Crystal; Space group; Case; Method; Remark; Result; measured
PbHg3S2Se2; Fmm2, No. 42; -; GGA-PBEsol; -; V/N 29.2 Å³ per atom; -
Hf2CN; C2/m, No. 12; -; GGA-PBEsol; -; DOS within ~0.2 eV of E_F 0.224 states/eV per atom; -
beryllium gallium telluride BeGa2Te4; I-4, No. 82; +1% biaxial strain in the (001) plane; r²SCAN; -; "hole conductivity effective mass (directional harmonic mean) 0.270 m_0; strain-induced change in total energy 1.116 meV/atom; mean in-plane normal stress in the tension-positive convention 0.655 GPa"; -
pilsenite (Bi4Te3); R-3m; -; GFN1-xTB (tight binding); -; V/N 31.4 Å³ per atom; volume 34.22 Å³/atom (diffraction)
Cd3SnPb2As3Sb3; Cm, No. 8; -; r²SCAN; -; "DOS within ~0.4 eV of E_F 0.137 states/eV per atom; Hill shear modulus 16.50 GPa; isotropic Young's modulus in the Voigt–Reuss–Hill (VRH) scheme 43.77 GPa; Voigt-Reuss-Hill Poisson ratio ν_VRH 0.327; v_L (polycrystal) 3.212 km/s; shear sound speed (polycrystalline) 1.630 km/s"; -
Ti-Ni-In compound Ti3Ni2In3; P-62m, No. 189; on the lattice of Ti3Rh2In3; r²SCAN; -; "mean nearest-neighbour distance 2.729 Å; average distance from the Ni site to its 11 nearest neighbors 2.785 Å"; -
Hf2ReS3Se3; Cm, No. 8; -; rVV10; -; V/N 22.3 Å³ per atom; -
Hf2SnS2Se4; P3m1, No. 156; -; HSE06+D3; -; calculated energy gap 1.07 eV; -
V-Ru compound VRu3; Pm-3m, No. 221; -; r²SCAN; -; "elastic constant C44 193.7 GPa; Voigt-Reuss-Hill Poisson ratio ν_VRH 0.290; v_L (polycrystal) 6.723 km/s; shear sound speed (polycrystalline) 3.654 km/s; Θ_D (elastic) 510.4 K"; -
copper magnesium oxide CuMg3O4; R-3m, No. 166; -; SevenNet-0 (machine-learned potential); -; formation energy per atom -2.13 eV/atom; -
MgAg2GeTe4; P1, No. 1; -; evGW0@r2SCAN; -; calculated energy gap 0.62 eV; -
MnGeF6; P-1, No. 2; -; HSE; -; formation energy per atom -2.74 eV/atom; -
tantalum platinum telluride TaPtTe5; Cmcm, No. 63; +1.5% biaxial strain in the (010) plane; r2SCAN+D3(BJ); -; V/N 28.5 Å³ per atom; -
Cu3PSe4 (copper selenophosphate); I-42m, No. 121; -; r²SCAN; -; bulk modulus 72 GPa; -
RhCo3Ag3Cu; P-4m2; -; r²SCAN; -; "DOS within ~0.2 eV of E_F 0.767 states/eV per atom; spin polarisation near the Fermi level -66.22 %; highest spin moment of any atom 2.065 μB"; -
Zr-Cu-Sn compound Zr6CuSn; Pm-3, No. 200; -1% uniaxial strain along [111]; PBEsol+DMFT; -; calculated energy gap 0.00 eV; -
iron platinum selenide FePtSe; P-3m1, No. 164; -; PBEsol+DMFT; -; "largest persistent d-electron local moment in the paramagnet 2.091 μB; maximum equal-time d-shell moment 2.530 μB"; -
Ni5In2; Cccm; -; PET-OMat-S (machine-learned potential); -; V/N 13.6 Å³ per atom; -
YLuC3N6; Cm; on the lattice of YScC3N6; r²SCAN; -; optical transition energy (median) 7.404 eV; -
nickel palladium germanide Ni5PdGe3; Amm2, No. 38; -; HSE; doubtful: it relaxed to a cell whose proportions differ from the given one's by over 8%; DOS within ~0.2 eV of E_F 0.193 states/eV per atom; -
ZnB2O4 (zinc metaborate); I4/m, No. 87; -; GGA-PBEsol; without LO-TO splitting; highest phonon wavenumber at q = 0 (without LO–TO splitting) 1199 1/cm; -
cesium potassium silver antimonide Cs3K2AgSb2; R-3m, No. 166; -3.6% biaxial strain in the (10-10) plane; HSE; -; calculated energy gap 1.70 eV; -
Rh-Ru-Pt compound RhRu6Pt; P-6m2, No. 187; on the lattice of RhCo6Pt; GGA-PBEsol; -; "DOS within ~0.2 eV of E_F 0.753 states/eV per atom; Hill shear modulus 300.0 GPa; isotropic Young's modulus in the Voigt–Reuss–Hill (VRH) scheme 785.6 GPa; elastic constant C11 1125 GPa; elastic constant C12 479.6 GPa; elastic constant C13 430.6 GPa"; -
Ni2B3; P63/mmc; -; DFT-LDA; -; calculated energy gap 0.00 eV; -